Computed values

HSE06 gives rock-salt tantalum monocarbide (-1% biaxial strain parallel to (110)) a V/N of 10.9 Å³ per atom. When unstrained TaC (Fm-3m) is measured, the volume is 11.04 Å³/atom (diffraction).
PBEsol gives ScAlRu2 [Fm-3m] a V/N of 14.5 Å³ per atom.
PBEsol gives Ir2PdGa3 [P4/mmm] a heat of formation of -0.47 eV/atom.
HSE06 predicts that ZnAl2Se4 (zinc aluminum selenide) [I-42m] ((110) in-plane biaxial strain of +2%, no out-of-plane cell relaxation) has a calculated VBM–CBM gap of 2.81 eV. When unstrained ZnAl2Se4 (I-4) is measured, the band gap is 3.52 eV (13 K, optical energy gap).